[GFN1-xTB (tight binding)] In₂PAs in #115, applied [110]–[001] shear of +1.2% (remark: without LO-TO splitting): maximum zone-center phonon frequency (no LO-TO splitting) = 327 cm^-1
[PBE] hafnium tantalum oxide (HfTa₃O₈) in #148, under 4.5 GPa: cell volume per atom = 11 Å3/atom
[PBEsol] zinc blende ZnSe, -1% uniaxial deformation along [111] (remark: doubtful): static k value = 10; vs measured: unstrained ZnSe (zincblende, F-43m): static permittivity 9.2
[PBEsol] In₅PSb₄ in #160, -2.25% uniaxial deformation along [0001] (remark: doubtful): near-Fermi-level density of states (DOS, window half-width ≈ 0.2 eV) = 0.052 states/eV per atom
[LDA] sodium cesium niobium selenide (NaCsNbSe₂) in #156 (remark: doubtful: it includes the strain energy of another functional's geometry): formation enthalpy = -0.6 eV per atom
[PBE] Ca₂AuAg intermetallic in #225: near-Fermi-level density of states (DOS, window half-width ≈ 0.2 eV) = 0.645 states/eV per atom, mean Fermi speed = 6.662 10⁵ m/s
[PBEsol] SnSiO₄ in #65, ε_biax = -1% in the (001) plane: first-shell Si bond distance (max.) = 1.869 Å, perpendicular strain ε_⊥ along the (001) normal = 0.693 %
[PBE] α-Si₃N₄ in #159, ε_biax = -0.75% in the (0001) plane: cell volume per atom = 11 Å3/atom; vs measured: unstrained Si3N4 (P31c): volume 10.49 Å³/atom (diffraction)